Calculated properties

1. CoCu2Pd2 (P3m1), pressure: 16 GPa: r²SCAN+SOC D(E) averaged from about 0.2 eV below to about 0.2 eV above EF 0.624 states/eV per atom, maximum local spin moment 2.061 μB, maximum absolute m_orb over all atomic sites 0.065 μB
2. A15 V3Pb (Pm-3n): GGA-PBEsol lowest Γ-point phonon frequency excluding acoustic modes (imaginary reported as negative) 66.35 1/cm
3. TiNb2Mo3 (Cmmm): r²SCAN mass density 8.808 g/cm3, average nearest-neighbour interatomic distance 2.730 angstrom, lattice parameter a 3.216 angstrom, lattice constant b 4.586 angstrom, unit cell dimension c 13.33 angstrom, mean bond length between the Ti site and its 8 nearest neighbours 2.748 angstrom
4. Zn2AlBiO6 (R3): PBE0 calculated energy gap 3.2 eV
5. In5N2As3 (Imm2): r²SCAN volume per atom 22 Å^3/atom
6. InAl5PAs5 (Pmm2): r²SCAN (remark: without LO-TO splitting) top zone-centre optical mode 418 1/cm
7. K2AuAgS2 (C2/m): EV93 electron band mass 0.52 m0
8. In2SbSe (P4/mmm): PET-OMAD-S (machine-learned potential) GH 25.06 GPa, isotropic Young's modulus in the Voigt–Reuss–Hill (VRH) scheme 65.26 GPa, c11 84.10 GPa, c12 56.06 GPa, c13 23.27 GPa, c33 120.8 GPa
9. cubic BP, (111) in-plane biaxial strain of -3.6%, no out-of-plane cell relaxation: GGA-PBEsol calculated min. direct gap 2.882 eV; vs measured: BP (F-43m): smallest direct gap = 4.25 eV (film, photo- and electroreflectance)
10. Tl2PBi (I-42d): r²SCAN (remark: without LO-TO splitting) top zone-centre optical mode 264 1/cm
11. Mg2CdZnO4 (P-42m): SevenNet-0 (machine-learned potential) GH 36.19 GPa, isotropic Young's modulus in the Voigt–Reuss–Hill (VRH) scheme 98.02 GPa, c11 137.6 GPa, c12 99.76 GPa, c13 100.0 GPa, c33 134.2 GPa
12. CuBiOTe (P4/nmm), uniaxial strain ∥ [100]: +1.5%: HSE calculated energy gap 0.4 eV; vs measured: unstrained CuBiOTe (P4/nmm): band gap = 0.4 eV (optical measurement)